Computed values

Task: estimate the r²SCAN result for orthorhombic RbLi2O3 (Imm2) (remark: doubtful: the cell and its end members may not have kept one structure).
Answer: alloy formation enthalpy from the Immm parent compounds RbO and LiO 106.4 meV per atom

Q: What does r2SCAN+SOC give for orthorhombic LaYPt2 (Amm2)?
A: The atomic volume is 24 Å³ per atom.

Q: What does CHGNet 0.3.0 (machine-learned potential) give for orthorhombic BaNiSO (Cmcm)?
A: The atomic volume is 19 Å³ per atom.

Task: estimate the HSE result for hexagonal BaZrAs2 (P63/mmc).
Answer: C33 133.7 GPa, C44 53.66 GPa, Poisson's ratio (Voigt–Reuss–Hill average) 0.248, longitudinal sound velocity v_l (polycrystalline) 4.545 km s⁻¹, polycrystalline transverse sound velocity 2.632 km s⁻¹ and Debye temperature Θ_D from the average sound velocity 291.6 K

Task: estimate the vdW-DF3-opt1 result for rhombohedral Rb4SeTe (R-3m) (under biaxial strain of -1.2% in the (11-20) plane).
Answer: atomic volume 45 Å³ per atom

Task: estimate the optB86b-vdW result for orthorhombic WNbC2 (Pmm2).
Answer: atomic volume 11 Å³ per atom

Task: estimate the SevenNet-0 (machine-learned potential) result for monoclinic Ag2SiTe3 (P21/c).
Answer: frequency of the lowest Γ-point optical mode (negative values denote imaginary frequencies) 22.24 cm⁻¹

Task: estimate the MACE-MPA-0 (machine-learned potential) result for PdAgN2 (R-3m).
Answer: ΔE_f 1.0 eV atom⁻¹

Q: What does WC give for zinc blende MgS?
A: The atomic volume is 23 Å³ per atom.
When MgS (Fm-3m) is measured, the volume is 17.61 Å³/atom (diffraction).

Task: estimate the TM result for hexagonal K2HfH6 (P-62m) (under biaxial strain of +1.5% in the (0001) plane).
Answer: strain energy 1.371 meV per atom and avg. in-plane stress (+ = tension) 1.317 GPa

Q: What does GGA-PBEsol give for V4Ta (R-3m) (remark: without LO-TO splitting)?
A: The highest-frequency Γ mode without LO–TO splitting is 230 cm⁻¹.

Task: estimate the TPSS result for tetragonal Nb3Mo2Ru (P4/mmm).
Answer: density of states within about 0.2 eV of the Fermi energy 0.734 states/eV per atom

Q: What does HSE give for Mg2WPt3 (P4/mmm)?
A: The calculated electronic band gap is 0.0 eV.

Task: estimate the r²SCAN result for CaIrO3-type MgSiO3 (-1% uniaxial deformation along [010]).
Answer: largest Mg–ligand distance in the first coordination shell 2.281 angstrom and average lateral strain 0.131 %

Task: estimate the DD-r2SCANH result for orthorhombic Al6P5As (C222) (+2.4% [010] uniaxial strain, lateral dimensions fixed).
Answer: calculated E_g (direct) 2.378 eV

Task: estimate the PET-OMat-S (machine-learned potential) result for Sc4Pd3PtBi4 (P-43m).
Answer: ΔE_f -0.8 eV atom⁻¹

Q: What does HSE give for α-Zn2V2O7 (C2/c)?
A: The calculated electronic band gap is 4.3 eV.

Task: estimate the r²SCAN result for trigonal Hg4Zn2S3Se3 (P3m1) (under biaxial strain of -0.75% in the (0001) plane).
Answer: a-axis lattice constant 4.100 angstrom, unit-cell parameter c 20.78 angstrom, mass density 6.951 g/cm³, mean nearest-neighbour (NN) spacing 2.496 angstrom, minimum first-shell distance around S 2.320 angstrom and largest S–ligand distance in the first coordination shell 2.559 angstrom

Task: estimate the GGA-PBEsol result for K3MgCdBiO6 (C2) (on the lattice of K3MgCoBiO6).
Answer: frequency of the lowest Γ-point optical mode (negative values denote imaginary frequencies) 96.30 cm⁻¹

Q: What does DFT-LDA give for tetragonal Na2CuPS4 (I-4)?
A: The C11 is 75.31 GPa, the C12 is 38.11 GPa, the C13 is 39.88 GPa, the C33 is 34.06 GPa and the C44 is 20.32 GPa.

Task: estimate the r2SCAN+SOC result for orthorhombic Sc2Ru3Ga (Cmmm).
Answer: atomic volume 15 Å³ per atom

Q: What does r2SCAN-L give for cubic K2HfTeO6 (Fm-3m)?
A: The atomic volume is 13 Å³ per atom.

Q: What does GW (G0W0 from HSE06) give for triclinic Sb2SnSe5 (P1) (under biaxial strain of -0.8% in the (001) plane)?
A: The calculated E_g (direct) is 2.668 eV.

Task: estimate the HSE result for rammelsbergite (NiAs2).
Answer: density of states within about 0.2 eV of the Fermi energy 0.278 states/eV per atom

Q: What does PET-MAD-S 1.6 (machine-learned potential) give for tetragonal SnGeTe4 (P-42c)?
A: The bulk modulus is 19 GPa.

Task: estimate the r²SCAN result for cubic Ca6Si2O (Fm-3m).
Answer: calculated electronic band gap 0.5 eV

Task: estimate the PET-OMat-S (machine-learned potential) result for Rb2KTlI4 (P2/m).
Answer: ΔE_f -1.4 eV atom⁻¹

Task: estimate the GW (G0W0 from PBE) result for monoclinic Sc2Ti2O7 (C2/m) (at the lattice parameters of Sc2Si2O7).
Answer: calculated electronic band gap 5.8 eV

Task: estimate the r²SCAN result for Ta2WCN2 (Pm).
Answer: density of states within about 0.2 eV of the Fermi energy 0.128 states/eV per atom, Drude plasma energy ħω_p averaged over directions 3.282 eV and ρ_0λ averaged over transport directions 31.95 10⁻¹⁶ Ω m²

Task: estimate the r2SCAN+D3(BJ) result for In2Te5(I) (Cc).
Answer: calculated E_g (direct) 1.296 eV

Q: What does mBEEF give for hexagonal Cu2Sb (P63/mmc) (remark: doubtful: it includes the strain energy of another functional's geometry)?
A: The ΔE_f is 0.1 eV atom⁻¹.
Experimentally, Cu2Sb (P4/nmm) has a formation enthalpy of -11.7 kJ/mol, or -0.0404 eV/atom (298 K).

Q: What does LDA+U give for monoclinic V4I3Br5 (Cm) (remark: not the ground state; doubtful: it includes the strain energy of another functional's geometry)?
A: The alloy formation enthalpy from the P-3m1 parent compounds VI2 and VBr2 is 10.42 meV per atom.